DFT results

Compound; Space group; Case; Method; Remark; Result; experimental value
GeSiO4; Cmmm; -1% biaxial strain in the (001) plane; PBEsol; without LO-TO splitting; highest-frequency Γ mode without LO–TO splitting 892 cm^-1; -
Ti2Co3Al; P4/mmm; -; BLYP; -; "electronic density of states near the Fermi level (within about 0.2 eV) 0.872 states/eV per atom; spin polarisation in the vicinity of the Fermi level 19.00 %; maximum site-projected spin moment 0.733 Bohr magnetons"; -
Ga3AlP2As2; P3m1; +1.6% uniaxial strain along [1-100]; optB88-vdW; -; volume per atom 22.3 Å3/atom; -
HgTe; F-43m; -; PET-OMat-S (machine-learned potential); -; volume per atom 37.1 Å3/atom; volume = 33.50 Å³/atom (diffraction)